Crystal & Space group & Case & observed & Method & Remark & Volume [Å³/atom] \\
\hline
TaMnFe & Amm2 & - & - & PET-OMat-S (machine-learned potential) & - & 12.9 \\
In2Al3As5 & R3m & +2% biaxial strain in the (0001) plane & - & GFN1-xTB (tight binding) & - & 24.1 \\
BiFe₂O₆Ti & No. 146 & - & - & MACE-MPA-0 (machine-learned potential) & not the ground state & 12.2 \\
Y2O3 & P6/mmm & started as P321 & Y2O3 (Ia-3): volume = 14.87 Å³/atom (diffraction) & MACE-MPA-0+D3(BJ) (machine-learned potential) & - & 18.8 \\
delta2-MoN & - & -1.5% uniaxial strain along [1-100] & unstrained MoN (P63mc): volume = 10.01 Å³/atom (diffraction) & DFT (PBE) & - & 10.0 \\
KZn4PO3 & P-6m2 & - & - & DFT (PBE) & - & 16.3 \\
C₂PrRh₃ & No. 191 & - & - & DFT (PBE) & - & 13.0 \\
cubic LaAlO3 & Pm-3m & +4.5% biaxial strain in the (111) plane & unstrained LaAlO3 (Pm-3m): volume = 11.11 Å³/atom (diffraction) & PET-MAD-S 1.6 (machine-learned potential) & - & 11.6 \\
WC-type NNb & No. 187 & -1% biaxial strain in the (0001) plane & unstrained NNb (P-6m2): volume = 10.44 Å³/atom (diffraction) & DFT (PBE) & - & 10.7 \\
Fe & No. 139 & -1% biaxial strain in the (001) plane & unstrained Fe (Im-3m): volume = 11.70 Å³/atom (8 K, diffraction) & MACE-MPA-0 (machine-learned potential) & - & 10.2 \\
Rh3Te8 & R-3 & -2.25% uniaxial strain along [1-100] & - & DFT (PBEsol) & - & 23.6 \\
Mo3ReS8 & Imm2 & -0.5% biaxial strain in the (010) plane & - & vdW-DF & - & 19.8 \\